Calculated properties

CaCu5-type LaCo5 (space group P6/mmm) by PET-OMat-S (machine-learned potential) → volume 14 A^3/atom; vs measured: volume = 14.96 Å³/atom (diffraction)
Ba2TiPbO6 (space group #123) by SevenNet-0 (machine-learned potential) (remark: without LO-TO splitting) → maximum zone-center phonon frequency (no LO-TO splitting) 636 cm-1
LaTiTaO6 (space group #149) by DFT (PBE) → density 6.207 g cm⁻³, ⟨dNN⟩ 2.035 Å, length of lattice vector a 5.251 Å, length of lattice vector c 5.195 Å, avg. NN distance at the Ta site (6 neighbors) 2.000 Å
zirconium(III) nitride (space group #194), +0.5% uniaxial strain along [0001] by SevenNet-0 (machine-learned potential) → volume 13 A^3/atom; vs measured: unstrained ZrN (Fm-3m): volume = 11.99 Å³/atom (diffraction)
WMoS3Se (space group #156), +2% biaxial strain in the (0001) plane by optB88-vdW → calculated direct band gap 1.266 eV
Heusler MnFe2Al (space group Fm-3m) by DFT (PBE) → ΔEf -0.2 eV atom⁻¹
Sr3Hf2ZrO9 (space group #164) by DFT (PBE) (remark: doubtful) → hole effective mass (harmonic mean over directions) 1.206 m₀
InGa2P3 (space group #186), on the lattice of InGa2As3 by HSE06 hybrid DFT → calculated band-gap energy 0.8 eV
germanium(II) selenide, 2D sheet, +1.5% biaxial strain in its plane by DFT-LDA → strain-induced change in total energy 3.814 meV per atom, mean normal membrane stress (tension positive) 1.034 N/m
trigonal elemental selenium by vdW-DF-cx → volume 24 A^3/atom; vs measured: volume = 27.10 Å³/atom (diffraction)
SrHfZn4Sb4 (space group #10) by MACE-MPA-0 (machine-learned potential) (remark: doubtful: it relaxed to a cell whose proportions differ from the given one's by over 8%) → incompressibility 46 GPa
lead zirconate titanate 50/50 (space group #25), +1.5% biaxial strain in the (010) plane, other dimensions held by SevenNet-0 (machine-learned potential) → strain-induced change in total energy 3.413 meV per atom, average in-plane normal stress (+ tensile, − compressive) 2.399 GPa